Calculated properties

Compound  Space group  System  observed  Functional  Volume [A^3/atom]
Zn2AsBr  P2  -  -  PET-MAD-S 1.6+D3(BJ) (machine-learned potential)  22.7
VMnAl2B2  Amm2  +1% biaxial strain in the (001) plane  -  DFT-PBEsol  10.4
WO3  P-421m, tetragonal  -  WO3 (P21/c): volume = 13.24 Å³/atom (diffraction)  DFT-r2SCAN  13.9
MgZnSeTe  P3m1, trigonal  -  -  PET-MAD-S 1.6 (machine-learned potential)  27.8
Ni  Fm-3m  -  volume = 10.94 Å³/atom (diffraction)  DFT-PBEsol  10.4
Co9S8  Fm-3m, cubic  +0.75% biaxial strain in the (110) plane  unstrained Co9S8 (Fm-3m): volume = 14.39 Å³/atom (diffraction)  DFT-PBEsol  13.3
Th2SbN2  I4/mmm, tetragonal  -3% biaxial strain in the (001) plane  unstrained Th2SbN2 (I4/mmm): volume = 22.25 Å³/atom (diffraction)  DFT-PBEsol  21.2
ScGe  Cmcm, orthorhombic  -0.5% biaxial strain in the (100) plane  -  DFT-PBEsol  18.5
monoclinic NiP2  -  -  volume = 14.59 Å³/atom (diffraction)  MACE-MPA-0+D3(BJ) (machine-learned potential)  14.1
Al4NPSb2  R3m, rhombohedral  -  -  PET-OMat-S (machine-learned potential)  22.3
Be3CdS2Te2  R3m  -  -  vdW-DF-cx  21.0
BiTaK2O6  Amm2, orthorhombic  -  -  DFT-PBEsol  13.7
CuCoLa2Sb4  P-4m2, tetragonal  +0.75% biaxial strain in the (001) plane  -  DFT-PBEsol  24.0
Cd3STe2  P3m1, trigonal  -  -  DFT-PBEsol  30.6
ordered Ge0.25Si0.75O2  P3m1, trigonal  -  -  rigid-ion Morse (force field)  17.9
NbTaK2O6  P4mm, tetragonal  -  -  DFT-PBEsol  12.7
Ta2ZrHfO8  P-4m2, tetragonal  -  -  DFT-PBE  11.0
MoW2Si6  C222, orthorhombic  +1.5% uniaxial strain along [100]  -  DFT-PBEsol  13.5
In4AsSb3  Amm2  -  -  PET-OMAD-S (machine-learned potential)  32.9
CoSe  P63/mmc, hexagonal  at 2 GPa  CoSe (P63/mmc) at ambient pressure: volume = 15.12 Å³/atom (diffraction)  LAK  15.1
InPt2Sb  P21/m, monoclinic  -  -  PET-OMat-S (machine-learned potential)  19.7
ordered Ta0.5Nb0.5N  P3m1, trigonal  -  -  DFT-PBE  13.2
HgZn2Se3  Immm  -  -  MACE-MPA-0 (machine-learned potential)  21.3
MgS  P63mc  -  MgS (Fm-3m): volume = 17.61 Å³/atom (diffraction)  DFT (LDA)  22.4